Calculated properties

CrReS6 (space group P4/m) / PBE / density of states within about 0.2 eV of the Fermi level: 0.453 states/eV per atom
Ta2MoLi (space group Fm-3m) / PBEsol / bulk modulus: 173 GPa
Cu2NCl (space group C2) / PBEsol / density of states within about 0.2 eV of the Fermi level: 0.437 states/eV per atom / mean Fermi velocity: 3.683 10⁵ m/s
AlN (space group P63/mmc), started as P63/mmc / RPBE / volume: 9.1 Å³/atom [measured: AlN (P63mc): volume = 10.43 Å³/atom (diffraction)]
ZrWAl6 (space group C2/m), +2% biaxial strain in the (001) plane / PBEsol / density of states within about 0.2 eV of the Fermi level: 0.379 states/eV per atom / energy relative to the unstrained cell: 9.611 meV/atom / mean in-plane stress, positive in tension: 4.530 GPa
Mg10GeBi (space group C2) / PBE / density of states within about 0.4 eV of the Fermi level: 0.441 states/eV per atom
CdZn5O6 (space group Cm) / PBE / calculated smallest direct gap: 0.442 eV
MoH (space group P42/mmc) / PBE / volume: 9.5 Å³/atom
AgTaS3 (space group R3c) / r2SCAN / hole mass (harmonic mean over directions): 0.853 m_e
MgScAlO4 (space group R3m), -1.6% uniaxial strain along [11-20] / SevenNet-l3i5 (machine-learned potential) / volume: 11.0 Å³/atom
Hf2GeO6 (space group P-3m1) / PBE / hole mass (harmonic mean over directions): 0.967 m_e
Pd2Ag (space group Cmcm), at 8 GPa / PBEsol (remark: doubtful) / lattice constant b: 11.67 Å
GaAl2BN4 (space group Pmm2), at 8 GPa / HSE06@PBE / calculated band gap: 2.95 eV
SrNiO2 (space group Cmcm), spins ferromagnetic / PBEsol / volume: 13.7 Å³/atom [measured: SrNiO2 (Cmcm): volume = 14.34 Å³/atom (diffraction)]
Pd6GeSi2 (space group P-62m) / r2SCAN / density of states within about 0.2 eV of the Fermi level: 0.202 states/eV per atom
V2MoRu (space group Fm-3m), at 6 GPa / WC / volume: 13.3 Å³/atom
Sr2FeNbO6 (space group P4/mmm) / r2SCAN / lattice constant a: 3.965 Å / lattice constant c: 8.057 Å / density: 5.507 g/cm³ / mean distance to the nearest neighbour: 2.109 Å / shortest distance from Nb to its first shell of neighbours: 1.950 Å / longest distance from Nb to its first shell of neighbours: 1.982 Å
GaC (space group P63/mmc) / PBE (remark: doubtful) / mean Fermi velocity: 7.142 10⁵ m/s
MoZrN2 (space group P63/mmc) / MACE-MPA-0 (machine-learned potential) (remark: without LO-TO splitting) / highest zone-center phonon: 511 cm-1
Co5Ni3Ge4 (space group Pmm2) / PBEsol / density of states within about 0.4 eV of the Fermi level: 0.875 states/eV per atom / spin polarisation near the Fermi level: -9.20 % / largest spin moment on one atom: 0.257 μB
Hf4Nb2CN5 (space group P-3m1) / PBE (remark: doubtful: it includes the strain energy of another functional's geometry) / formation energy: -1.32 eV/atom
NbV2MoS6 (space group R3), +1.5% biaxial strain in the (0001) plane / r2SCAN (remark: doubtful: it relaxed to a cell whose proportions differ from the given one's by over 8%) / magnetic moment: 0.46 μB/atom
RhGe (space group Pnma), +2.4% uniaxial strain along [100] / r2SCAN / mean transverse strain: -1.019 %
TaNbAsSb (space group Pc) / PBE / calculated band gap: 0.00 eV